Simulation summary

DyTlSe2 (#166); DFT-r2SCAN; average volume per atom: 29.1 Å³ per atom
Sc5As4S (#87); DFT-r2SCAN; average volume per atom: 20.0 Å³ per atom
TaCrN (#157); SevenNet-0 (machine-learned potential); average volume per atom: 11.7 Å³ per atom
Cs2AgBiI2Br4 (#139); DFT-r2SCAN; average volume per atom: 39.2 Å³ per atom
ordered Mg0.4Hg0.2Zn0.4Se (#160); DFT-r2SCAN; average volume per atom: 25.4 Å³ per atom
Ti2Si (#140); DFT-r2SCAN; average volume per atom: 15.4 Å³ per atom
C40 TaGe2 (P6422); DFT-r2SCAN; average volume per atom: 16.0 Å³ per atom [experimental value: volume 15.79 Å³/atom (diffraction)]
V4SiSe8 (F-43m); DFT-PBEsol; average volume per atom: 19.0 Å³ per atom